r2SCAN predicts that AuBiCa in P6₃/mmc (at 4 gigapascals) has an a of 4.731 Å, a c of 7.823 Å, a density of 9.769 g/cm^3, a mean nearest-neighbour (NN) spacing of 2.941 Å, a minimum distance from Ca to its nearest neighbors of 3.359 Å and a largest Ca–ligand distance in the first coordination shell of 3.359 Å. r²SCAN+D3(BJ) gives O₃S in P2₁/c an a of 6.034 Å, a lattice parameter b of 4.036 Å, a c of 8.819 Å, a density of 2.631 g/cm^3, a mean nearest-neighbour (NN) spacing of 1.458 Å and a conventional unit cell angle β of 109.7 degrees. In the lab, it shows a = 6.2, b = 4.06, c = 9.31 Å (X-ray diffraction, on the paper's own axes) and a density of 2.42 g/cm³ (asbestos-like form). HSE06+D3 gives BrOSb in P4/nmm (+1.5% (001) biaxial strain) an a of 3.832 Å, a c of 8.372 Å, a density of 5.880 g/cm^3, a mean nearest-neighbour (NN) spacing of 2.540 Å, a minimum distance from Br to its nearest neighbors of 3.113 Å and a largest Br–ligand distance in the first coordination shell of 3.326 Å. r2SCAN gives AgC2N3 in Pnma (at 2 GPa) an a of 16.02 Å, a lattice parameter b of 3.327 Å, a c of 5.954 Å, a density of 3.639 g/cm^3, a mean nearest-neighbour (NN) spacing of 1.341 Å and a minimum distance from C to its nearest neighbors of 1.170 Å. In the lab, AgC2N3 (Pnma) shows a = 16.133, b = 3.612, c = 5.983 Å (diffraction, on the paper's own axes). r2SCAN gives Ca₂Ni₁₁PdV₂ in I4/mmm (at 6 gigapascals) an a of 5.186 Å, a c of 14.43 Å, a density of 7.991 g/cm^3, a mean nearest-neighbour (NN) spacing of 2.477 Å, a minimum distance from V to its nearest neighbors of 2.462 Å and a largest V–ligand distance in the first coordination shell of 2.593 Å. r2SCAN gives minium (O₄Pb₃) an a of 8.903 Å, a c of 6.645 Å, a density of 8.646 g/cm^3, a mean nearest-neighbour (NN) spacing of 2.194 Å, a minimum distance from Pb to its nearest neighbors of 2.156 Å and a largest Pb–ligand distance in the first coordination shell of 2.337 Å. As measured, it has a = 8.815, c = 6.565 Å (minium, 298 K, X-ray diffraction) and a density of 9100 kg/m³ (minium). r2SCAN predicts that ordered MgP₀.₅Sb₁.₅ in Cmc2₁ has an a of 13.56 Å, a lattice parameter b of 7.679 Å, a c of 7.191 Å, a density of 3.945 g/cm^3 and a mean nearest-neighbour (NN) spacing of 2.622 Å. PBEsol predicts that AlFeGa₄ in I4/mcm (ε_[110] = +1%, uniaxial) has an a of 6.230 Å, a c of 9.477 Å, a density of 6.533 g/cm^3, a mean nearest-neighbour (NN) spacing of 2.493 Å, a minimum distance from Al to its nearest neighbors of 2.369 Å and a largest Al–ligand distance in the first coordination shell of 2.369 Å. r2SCAN gives GeSiTa in P3₁12 an a of 4.874 Å, a c of 6.650 Å, a density of 10.25 g/cm^3 and a mean nearest-neighbour (NN) spacing of 2.612 Å. HSE06+D3 gives C₁₂Cl₈N₄S₂ in C2/m an a of 10.06 Å, a lattice parameter b of 6.939 Å, a c of 13.28 Å, a density of 1.964 g/cm^3, a mean nearest-neighbour (NN) spacing of 1.484 Å and a conventional unit cell angle β of 91.42 degrees. r2SCAN gives post-perovskite Fe2O3 in Cmcm (-1.2% biaxial strain in the (010) plane) an a of 2.799 Å, a lattice parameter b of 9.470 Å, a c of 7.120 Å, a density of 5.619 g/cm^3, a mean nearest-neighbour (NN) spacing of 2.006 Å and a minimum distance from O to its nearest neighbors of 2.006 Å. Measurements on unstrained Fe2O3 (hematite, R-3c) find a density of 5.26 g/cm³ (from specific gravity). r2SCAN gives Ti2Rh in I4/mmm (at 2.5 GPa) an a of 3.036 Å, a c of 9.755 Å, a density of 7.335 g/cm^3, a mean nearest-neighbour (NN) spacing of 2.665 Å, a minimum distance from Ti to its nearest neighbors of 2.665 Å and a largest Ti–ligand distance in the first coordination shell of 3.299 Å. Measurements on Ti2Rh (MoSi2 type, I4/mmm) at ambient pressure find a = 3.078, c = 9.882 Å. Measurements on Ti2Rh (phase not stated) at ambient pressure find a density of 6.76 g/cm³.